Simulation summary

Crystal, Space group, Case, measured, Theory, Remark, Result
orthorhombic ZnB2CSi, "Pmn21, orthorhombic", uniaxial strain ∥ [100]: -1.2%, -, DFT (PBEsol), -, electronic density of states near the Fermi level (within about 0.2 eV) 0.124 states/eV per atom; energy difference ΔE with respect to the unstrained lattice 1.530 meV atom⁻¹; axial stress under uniaxial loading (tensile positive) -2.845 GPa
MgO, Fm-3m, -, band gap = 7.8 eV, GW (G₀W₀@PBE), -, calculated energy gap 7.22 eV
tetragonal FeSr2O3Cl, "P4/nmm, tetragonal", uniaxial strain ∥ [110]: +1.5%, "unstrained FeSr2O3Cl (P4/nmm): ordered moment = 3.929 μB (for Fe, 4 K, neutron powder diffraction)", DFT (PBEsol), -, maximum local spin moment 3.508 μ_B; energy difference ΔE with respect to the unstrained lattice 1.501 meV atom⁻¹; axial stress under uniaxial loading (tensile positive) 2.368 GPa
TaCo2, Fd-3m, +1% biaxial strain in the (111) plane, unstrained TaCo2 (Fd-3m): volume = 12.59 Å³/atom (diffraction), PET-OMat-S (machine-learned potential), -, atomic volume 12.8 Å³ per atom
triclinic Li2H6SeSO10, "P1, triclinic", -, -, vdW-DF-C09, doubtful, directionally averaged hole effective mass (harmonic mean) 4.325 mₑ
MgCdZn2O4, P3m1, -, -, WC, -, calculated energy gap 0.49 eV
rock salt BP, -, -, BP (F-43m): volume = 11.68 Å³/atom (diffraction), GFN1-xTB (tight binding), -, atomic volume 10.6 Å³ per atom
rhombohedral FeLaO3, "R-3c, rhombohedral", AFM stacking of FM (0001) layers, "FeLaO3 (Pnma): volume = 12.14 Å³/atom (275 K, diffraction)", DFT (PBEsol), -, atomic volume 11.8 Å³ per atom
orthorhombic SnHgMn2, "Pmmm, orthorhombic", (100) plane strained biaxially by +3%, -, DFT (PBE), -, a-axis length 3.023 Å; b lattice parameter 3.889 Å; cell parameter along the c axis 6.312 Å; density ρ 9.604 g/cm^3; mean nearest-neighbour (NN) spacing 2.918 Å; shortest Sn–X distance (X in the first shell) 2.910 Å
tetragonal CuPbH4, "P4/mmm, tetragonal", -, -, MACE-MPA-0 (machine-learned potential), doubtful: it relaxed to a cell whose proportions differ from the given one's by over 8%, atomic volume 12.0 Å³ per atom
tetragonal RuNb, -, -, -, DFT (PBE), "doubtful: the average over energy may be far from the value at the Fermi level itself, and can even change the other way", electronic density of states near the Fermi level (within about 0.2 eV) 1.159 states/eV per atom
monoclinic Hg4SSeTe2, "Pm, monoclinic", -, -, Stillinger-Weber (force field), -, atomic volume 29.9 Å³ per atom
monoclinic Pb4GeSn3, "P2, monoclinic", -, -, DFT (PBEsol), -, electronic density of states near the Fermi level (within about 0.2 eV) 0.174 states/eV per atom
orthorhombic Al3InP2As2, "Pmm2, orthorhombic", (010) plane strained biaxially by +1.5%, -, DFT (PBE), -, average electron effective mass 0.33 mₑ
Si2GeSn, P3m1, -, -, PET-OMat-S (machine-learned potential), doubtful: it relaxed to a cell whose proportions differ from the given one's by over 8%, ΔEf 0.14 eV atom⁻¹
hexagonal close-packed Ir, -, -, "Ir (Fm-3m): longitudinal speed of sound = 5.32 km/s (polycrystal); Ir (fcc): Debye temperature = 420 K (approximate); Ir (fcc, Fm-3m): transverse speed of sound = 3050 m/s", DFT (PBE), -, vL (polycrystal) 4.922 km/s; vt (polycrystal) 2.530 km/s; θD from the mean sound velocity 345.2 K